Calculated properties

| crystal | symmetry | system | functional | remark | result | measured |
|---|---|---|---|---|---|---|
| Hf2FeAl | P4/mmm | spins parallel | AM05 | - | theoretical band gap 0.0 eV | - |
| cubic MnFe7 | Im-3m | - | HSE06 | - | DOS within ~0.2 eV of EF 0.443 states/eV per atom; spin polarization near the Fermi level -51.64 %; largest atomic spin magnetic moment 3.931 μB | - |
| tetragonal SrIr2P2 | I4/mmm | +3% [110] uniaxial strain, lateral dimensions fixed | r2SCAN | - | DOS within ~0.2 eV of EF 0.405 states/eV per atom; strain energy 14.95 meV/atom; uniaxial stress (tension positive) 8.045 GPa | - |
| Pb5Mg2Se2Te5 | R3m | +1.5% biaxial strain in the (0001) plane | r2SCAN | - | strain energy 2.992 meV/atom; mean in-plane normal stress in the tension-positive convention 1.034 GPa | - |
| CoNiP | P4/nmm | - | SCAN | doubtful: the average over energy may be far from the value at the Fermi level itself, and can even change the other way | DOS within ~0.2 eV of EF 0.162 states/eV per atom | - |
| La4Ge2SSe | Imma | Imma order with 62% unlike pairs | r2SCAN | - | ΔE relative to the P2/m configuration -7.193 meV/atom | - |
| orthorhombic TlNaBi2Ti4O12 | Amm2 | - | DD-RSH-CAM | - | theoretical smallest valence-to-conduction band gap at the same k-point 3.760 eV | - |
| Eu2InBi5 | I4/mmm | - | r2SCAN | not the ground state | elastic tensor component C13 42.04 GPa; elastic tensor component C33 50.89 GPa; elastic tensor component C44 20.90 GPa; largest atomic spin magnetic moment 6.905 μB; ν (Hill average) 0.377; longitudinal sound velocity vl (polycrystalline) 2.513 km/s | - |
| tetragonal In2AlS4 | I-4 | - | r2SCAN+D3(BJ) | doubtful: it includes the strain energy of another functional's geometry | formation energy per atom -0.8 eV per atom | - |
| orthorhombic WRu | Imma | - | r2SCAN | - | density 15.63 g/cm^3; average nearest-neighbor distance 2.623 Å; unit cell dimension a 3.053 Å; cell parameter along the b axis 4.422 Å; c 8.968 Å; average W-site bond length (8 nearest neighbors) 2.659 Å | - |
| monoclinic C4O2Se4 | P21/c | (010) biaxial strain, ε = -0.75% | EV93 | - | hole eff. mass (directional harmonic avg.) 3.831 m0 | - |
| tetragonal Ta2W2Co | I4/mmm | - | PET-OMat-S (machine-learned potential) | not the ground state | volume 16 Å³ per atom | - |
| tetragonal SnSc2Te4 | I-4m2 | - | SevenNet-l3i5 (machine-learned potential) | doubtful: it includes the strain energy of another functional's geometry | formation energy per atom -0.9 eV per atom | - |
| FeCo2Pb | Fm-3m | - | WC | doubtful: it includes the strain energy of another functional's geometry | formation energy per atom 0.3 eV per atom | - |
| triclinic C10H14O4Pt | P-1 | (001) biaxial strain, ε = -0.5% | r2SCAN+rVV10 | - | volume 9 Å³ per atom | unstrained C10H14O4Pt (P-1): volume 9.54 Å³/atom (200 K, diffraction) |
| Ag2HgSnSe4 | Pmn21 | - | vdW-DF2 | - | theoretical band gap 0.0 eV | - |